DFT results

[r2SCAN+rVV10] Mg9Si5 [P63/m]: volume = 19 Å³/atom
[r²SCAN] ZnSnAsP [Cc, monoclinic]: volume = 24 Å³/atom
[r2SCAN+rVV10] NbTe4 (niobium telluride) [P4/mcc, tetragonal]: volume = 29 Å³/atom; vs experimental value: volume 28.88 Å³/atom (diffraction)
[r2SCAN+rVV10] HgBi2 [P-3m1]: volume = 32 Å³/atom
[HSE] SrTi(AsO4)2 [C2/m, monoclinic]: volume = 14 Å³/atom
[r²SCAN] La3Rh7Pd2 [R-3m]: volume = 18 Å³/atom
[r²SCAN] Ba4GaO (barium gallium oxide) [P21/m, monoclinic]: volume = 41 Å³/atom
[HSE] ZrOSe [P213, cubic]: volume = 16 Å³/atom
[r2SCANh] Sr2AgO3 (strontium silver oxide) [Immm, orthorhombic]: volume = 16 Å³/atom
[r²SCAN] HfTi3CN3 [Pm-3m, cubic]: volume = 10 Å³/atom
[r²SCAN] ErPdGa intermetallic [Pnma, orthorhombic]: volume = 19 Å³/atom
[r²SCAN] NbFe7Co24 intermetallic [Pm-3m, cubic]: volume = 11 Å³/atom
[r²SCAN] KCdGeAs2 [P-1, triclinic]: volume = 27 Å³/atom; vs experimental value: volume 26.13 Å³/atom (173 K, diffraction)
[r²SCAN] PrPd2Cu3 intermetallic [Imm2, orthorhombic]: volume = 16 Å³/atom
[r²SCAN] GdPtSn intermetallic [P-62m, hexagonal]: volume = 22 Å³/atom
[r²SCAN] In7GeIrO8 [F-43m, cubic]: volume = 15 Å³/atom
[optB86b-vdW] GaAl15Sb16O48 [R3, rhombohedral]: volume = 14 Å³/atom
[r²SCAN] TiMoPd6 intermetallic [Pmm2, orthorhombic]: volume = 15 Å³/atom
[r²SCAN] ZrSb (zirconium antimonide) [P63/mmc, hexagonal]: volume = 25 Å³/atom
[r²SCAN] Sc8Al7CrF48 (scandium aluminum chromium fluoride) [R-3, rhombohedral]: volume = 13 Å³/atom
[r²SCAN] CeCuAsH [P4/nmm]: volume = 16 Å³/atom
[r²SCAN] TiRe3 intermetallic [Immm, orthorhombic]: volume = 15 Å³/atom
[HSEsol] Be8GeSi8Sb15 [C2, monoclinic]: volume = 23 Å³/atom
[r²SCAN] In17Sn12 intermetallic [I-43m, cubic]: volume = 28 Å³/atom